* YScInAlO₆ [No. 146], +3% [11̄00] uniaxial strain: SevenNet-0 (machine-learned potential) E(ε) − E(0) 5.699 meV per atom, uniaxial stress (+ tensile, − compressive) 4.983 GPa
* ordered AlSb₀.₅As₀.₅ [No. 115]: r2SCAN CBM effective mass 0.18 m0
* ordered SnS₀.₅Se₀.₅, 2D form: PBE0@PBE calculated energy gap 1.91 eV
* TaSiGe₂ [No. 156]: PBEsol D(E) averaged from about 0.2 eV below to about 0.2 eV above E_F 0.778 states/eV per atom
* SrNb₂C₂ [No. 10], -2% (010) biaxial strain: PBEsol D(E) averaged from about 0.2 eV below to about 0.2 eV above E_F 0.468 states/eV per atom, E(ε) − E(0) 12.22 meV per atom, mean in-plane stress (negative in compression) -6.006 GPa
* GeO₂ [No. 155]: PBE (remark: without LO-TO splitting) maximum zone-center phonon frequency (no LO-TO splitting) 926 cm⁻¹; vs lab value: GeO2 (rutile-type, P42/mnm): highest zone-centre phonon 873 cm⁻¹ (300 K, micro-Raman spectroscopy)
* ordered CdSe₀.₅Te₀.₅ [No. 115]: PBEsol+D3 (remark: doubtful: it includes the strain energy of another functional's geometry) total energy with respect to the R3̄m structure -52.48 meV per atom
* ordered MnS₀.₅Te₀.₅ [No. 166]: PBEsol a-axis length 3.716 Å, lattice constant c 18.04 Å, ρ 6.223 g/cm³, mean NN distance 2.530 Å, smallest first-neighbour distance of tellurium 2.856 Å, longest Te bond length in the first coordination shell 2.856 Å
* RuO₂ [No. 225]: GFN1-xTB (tight binding) total energy with respect to the Pa3̄ structure 263.5 meV per atom
* NdTaO₄ [No. 13], -2% (010) biaxial strain: PBEsol longest Ta bond length in the first coordination shell 2.150 Å, out-of-plane strain normal to (010) 2.089 %
* InLiO [P4/mmm], +1.5% biaxial strain in the (001) plane: LDA D(E) averaged from about 0.2 eV below to about 0.2 eV above E_F 0.155 states/eV per atom, E(ε) − E(0) 3.088 meV per atom, mean in-plane stress (negative in compression) 2.463 GPa
* ordered Zn₂Ge₀.₅Si₀.₅O₄ [No. 82], +1.5% [100] uniaxial strain: MACE-MPA-0+D3(BJ) (machine-learned potential) E(ε) − E(0) 0.522 meV per atom, uniaxial stress (+ tensile, − compressive) 0.950 GPa
* CdZrCSe [No. 156]: HSE06 calculated energy gap 1.55 eV
* WMoP2As2 [Cm], -1% biaxial strain in the (100) plane: r2SCAN cell volume per atom 15.7 Å3/atom
* Au₂BiAsO₈ [No. 5], +2% [100] uniaxial strain: CHGNet 0.3.0 (machine-learned potential) cell volume per atom 17.0 Å3/atom
* Li2TaNbS6 [R3]: PBE lowest optical phonon frequency at Γ (imaginary shown as negative) 63.77 cm⁻¹
* ordered TiNiGe₀.₅Si₀.₅ [No. 31]: revTPSS (remark: doubtful: the average over energy may be far from the value at the Fermi level itself, and can even change the other way) D(E) averaged from about 0.4 eV below to about 0.4 eV above E_F 0.555 states/eV per atom
* MoN [No. 194], +1.6% [112̄0] uniaxial strain: PBEsol lattice constant c 11.27 Å, ρ 9.213 g/cm³, mean NN distance 2.144 Å, smallest first-neighbour distance of molybdenum 2.128 Å, longest Mo bond length in the first coordination shell 2.198 Å, average lateral strain -0.373 %; vs lab value: unstrained MoN (hexagonal): density 9.2 g/cm³ (298 K)
* Ag₂PtO₂ [No. 166]: PBEsol D(E) averaged from about 0.2 eV below to about 0.2 eV above E_F 0.260 states/eV per atom
* SrHgBr3 [R3c]: vdW-DF-C09 cell volume per atom 33.9 Å3/atom
* B₂NSb [No. 12]: rev-vdW-DF2 cell volume per atom 12.9 Å3/atom
* WCrO₆ [No. 11], +2% (001) biaxial strain: rev-vdW-DF2 cell volume per atom 12.3 Å3/atom
* ordered MoS₁.₅Te₀.₅ [No. 156], -1.5% (0001) biaxial strain: PBE+D3(BJ) cell volume per atom 18.3 Å3/atom
* TaMoSe₄ [No. 187]: PBE+D3(BJ) formation energy -0.73 eV/atom